Computed values

As measured, Ba5Nb4O15 (P-3m1) has a smallest direct gap of 3.9 eV (powder, diffuse reflectance). Calculations on trigonal Ba5Nb4O15 (P-3m1) (geometry optimized with r2SCAN) with GLLB-SC yield a calculated lowest direct bandgap of 4.98 eV. With PBEsol-1/2, we obtain for cubic LiCu3TiS4 (P-43m) (geometry optimized with r2SCAN) a calculated lowest direct bandgap of 2.58 eV. With PBE, we obtain for gamma-cesium lead iodide a calculated lowest direct bandgap of 1.82 eV. In the lab, Cu2MgSiS4 (Pmn21) shows a band gap of 3.2 eV (powder, UV/Vis/NIR diffuse reflectance). Calculations on Cu2MgSiS4 (Pmn21) (on the r2SCAN structure) with HSE06 with spin-orbit coupling yield a calculated lowest direct bandgap of 3.07 eV.